Calculated properties

- Ti2GaO (R3m): GGA-PBEsol bulk modulus 168 GPa
- CaMn₂NP (Cmcm, #63): GGA-PBEsol bulk modulus 173 GPa
- Au₂Al₂SeS₃ (C2, #5): GGA-PBEsol bulk modulus 51 GPa
- PdCuMg₂ (P4/mmm, #123): HSE bulk modulus 82 GPa
- PdNi3Si2 (P4mm): MACE-MPA-0 (machine-learned potential) bulk modulus 179 GPa
- H₂AlI₅ (P1, #1): PET-OMat-S+D3(BJ) (machine-learned potential) bulk modulus 8 GPa
- CaV₂O₆ (C2/m, #12): GGA-PBEsol bulk modulus 28 GPa [lab value: bulk modulus = 49.1 GPa (powder, high-pressure synchrotron X-ray diffraction)]
- TaW3Mo2 (Cmm2): GGA-PBEsol bulk modulus 290 GPa
- Ba₂YAsO₆ (Fm3̄m, #225): SOGGA bulk modulus 154 GPa
- Sr₂BiCl (R3̄m, #166): GGA-PBEsol bulk modulus 23 GPa
- NiAg₂In (I4/mmm, #139): MACE-MPA-0 (machine-learned potential) bulk modulus 99 GPa
- YZrCu₂Sn₂ (P6̄m2, #187): PET-MAD-S 1.6 (machine-learned potential) bulk modulus 86 GPa
- ordered Ga₀.₂Al₀.₈P (R3m, #160): PET-OMAD-S+D3(BJ) (machine-learned potential) bulk modulus 87 GPa
- Fe₂CoMn₂Ni (P4mm, #99): MACE-MPA-0 (machine-learned potential) bulk modulus 165 GPa
- Ca2HgI4 (R-3m): vdW-DF2 bulk modulus 10 GPa
- NbCuCo₄ (F4̄3m, #216): GGA-PBEsol bulk modulus 230 GPa